{"formula": "CuPtW", "sg": "P-6m2", "xc": "hybrid DFT (HSE06)", "cell volume per atom [Å³ per atom]": 14.0}
{"formula": "GaBiO3", "sg": "Pcca", "case": "-2.4% uniaxial strain parallel to [001]", "xc": "DFT (r2SCAN)", "strain energy [meV atom⁻¹]": 1.793, "uniaxial stress (+ tensile, − compressive) [GPa]": -1.716}
{"formula": "Ca4AsSeSCl", "sg": "I-4m2", "xc": "DFT (r2SCAN)", "cell volume per atom [Å³ per atom]": 25.2}
{"formula": "calcium orthostannate", "sg": "Pbam", "xc": "hybrid DFT (HSE06)", "calculated minimum vertical band gap [eV]": 4.569, "measured": "band gap = 5.05 eV"}
{"formula": "AgAlS2", "sg": "P3m1", "case": "-1.6% biaxial strain in the (11-20) plane", "xc": "hybrid DFT (HSE06)", "perpendicular strain ε_⊥ along the (11-20) normal [%]": 1.327}
{"formula": "NaNiTiS4", "sg": "Cm", "case": "at 2.5 GPa", "xc": "MACE-MPA-0 (machine-learned potential)", "cell volume per atom [Å³ per atom]": 18.7}
{"formula": "BaAuZn2", "sg": "R-3m", "case": "on the lattice of BaPdZn2", "xc": "DFT (PBEsol)", "remark": "without LO-TO splitting", "highest Γ-point phonon frequency [cm⁻¹]": 182}
{"formula": "Zn3MgSSe3", "sg": "Cm", "xc": "hybrid DFT (HSE06)", "min. optical phonon freq. at Γ (imag. as negative) [cm⁻¹]": 59.00}
{"formula": "cotunnite hafnia", "case": "-1.2% isotropic strain within the (001) plane", "xc": "GW (G₀W₀@r2SCAN)", "calculated electronic band gap [eV]": 4.86, "measured": "unstrained HfO2 (P21/c): band gap = 5.9 eV"}
{"formula": "calcium hexafluoroplumbate", "sg": "Fm-3m", "case": "4 GPa", "xc": "DFT (r2SCAN)", "min. optical phonon freq. at Γ (imag. as negative) [cm⁻¹]": -81.58, "orientationally averaged electronic relative permittivity ε_r,∞": 1.996, "isotropically averaged refractive index n(λ → ∞)": 1.413, "signed birefringence (n_ε − n_ω)": 0.000}
{"formula": "MgPb2SSe2", "sg": "Imm2", "xc": "DFT (r2SCAN)", "m_h* (harmonic average over directions) [m_e]": 0.238}
{"formula": "Al3CuNiPt", "sg": "P3m1", "case": "+2.4% uniaxial strain parallel to [1-100]", "xc": "DFT (PBEsol)", "λ": 0.357, "electron MFP at 300 K [nm]": 14.52}
{"formula": "Ge3Se4O2", "sg": "P1", "xc": "hybrid DFT (HSE06)", "calculated minimum vertical band gap [eV]": 2.493}
{"formula": "Ga2MoWO8F2", "sg": "P-4m2", "xc": "hybrid DFT (HSE06)", "min. optical phonon freq. at Γ (imag. as negative) [cm⁻¹]": -43.47}
{"formula": "GaAl2N2P", "sg": "I-4m2", "xc": "PET-OMat-S (machine-learned potential)", "remark": "without LO-TO splitting", "highest Γ-point phonon frequency [cm⁻¹]": 588}
{"formula": "HfK2TeO6", "sg": "Fm-3m", "case": "-2.4% uniaxial strain parallel to [001]", "xc": "r2SCAN+D3(BJ)", "strain energy [meV atom⁻¹]": 9.455, "uniaxial stress (+ tensile, − compressive) [GPa]": -10.29}
{"formula": "Sn2CuPd3", "sg": "P4/mmm", "xc": "DFT (PBEsol)", "min. optical phonon freq. at Γ (imag. as negative) [cm⁻¹]": 59.16}
{"formula": "NbMo", "sg": "Imma", "xc": "hybrid DFT (HSE06)", "calculated electronic band gap [eV]": 0.00}
{"formula": "La2PTe", "sg": "R-3m", "xc": "SG4", "cell volume per atom [Å³ per atom]": 29.3}
{"formula": "In6N5As", "sg": "P31m", "xc": "N12", "cell volume per atom [Å³ per atom]": 17.0}
{"formula": "Ruddlesden-Popper MnSr2O4", "case": "(100)-plane biaxial strain: +2.4%, cell clamped out of plane", "xc": "DFT (r2SCAN)", "remark": "not the ground state; without LO-TO splitting", "highest Γ-point phonon frequency [cm⁻¹]": 507}
{"formula": "Y4AsBiSb2", "sg": "Cmmm", "case": "(001)-plane biaxial strain: -3.6%, cell clamped out of plane", "xc": "MACE-MPA-0 (machine-learned potential)", "strain energy [meV atom⁻¹]": 36.37, "half-trace of the in-plane stress tensor (compression negative) [GPa]": -6.072}
{"formula": "PdPtFeTa", "sg": "I-4m2", "case": "-1% isotropic strain within the (001) plane", "xc": "EAM (force field)", "remark": "doubtful: it relaxed to a cell whose proportions differ from the given one's by over 8%; without LO-TO splitting", "highest Γ-point phonon frequency [cm⁻¹]": 216}
{"formula": "Br3F", "sg": "Cmc21", "case": "2 GPa", "xc": "DFT-LDA", "cell volume per atom [Å³ per atom]": 22.0}